2H-aluminum monophosphide by GW (G₀W₀@LDA) -> calculated VBM–CBM gap 2.77 eV [experiment: AlP (F-43m): band gap = 2.45 eV (300 K)]
CdSnO2 (P4mm, no. 99) by LDA+U -> calculated VBM–CBM gap 0.32 eV
cubic lanthanum aluminium oxide (Pm-3m, no. 221), +1.6% uniaxial strain along [111], other dimensions held by GW (G₀W₀@PBE) -> calculated VBM–CBM gap 4.67 eV [experiment: unstrained LaAlO3 (amorphous): band gap = 5.6 eV]
TaVO5 (I4mm, no. 107) by r²SCAN -> calculated VBM–CBM gap 0.44 eV
Lu3GaN4 (Pm-3m, no. 221) by GGA-PBE -> calculated VBM–CBM gap 0.00 eV
Hf4TiC2N3 (R3m), +0.75% uniaxial strain along [0001] by GGA-PBEsol -> calculated VBM–CBM gap 0.00 eV
NaNbO3 (sodium metaniobate) (R3m, no. 160) by HSE06@PBE -> calculated VBM–CBM gap 4.12 eV [experiment: NaNbO3 (Pbcm): band gap = 3.28 eV (approximate)]
Ti2PtAl5 (P2) by r²SCAN -> calculated VBM–CBM gap 0.00 eV
Ge7Si3 (R3m, no. 160), at 1 GPa by PBE0 -> calculated VBM–CBM gap 1.59 eV
Mg3ZnSe4 (Pm-3m) by PBE+D3(BJ) -> calculated VBM–CBM gap 0.00 eV
Sr2ZrHfO6 (Amm2), at 2 GPa by HSE06@PBE -> calculated VBM–CBM gap 5.40 eV
Fe13Sn3 (Pm-3m), at 2.5 GPa by GGA-PBEsol -> calculated VBM–CBM gap 0.00 eV
MgNb2O6 (magnesium metaniobate) (P2/c, no. 13) by HSE06@PBE -> calculated VBM–CBM gap 2.62 eV [experiment: MgNb2O6 (Pbcn): optical gap = 4.2 eV (single crystal, 15 K, optical absorption edge)]
LiSbTe2 (C2, no. 5) by HSE -> calculated VBM–CBM gap 0.50 eV
YAlO3 (Pm-3m), on the lattice of LaAlO3 by WC -> calculated VBM–CBM gap 2.70 eV
ZrVCN (P4/mmm, no. 123), on the lattice of ZrNbCN by HSE -> calculated VBM–CBM gap 0.00 eV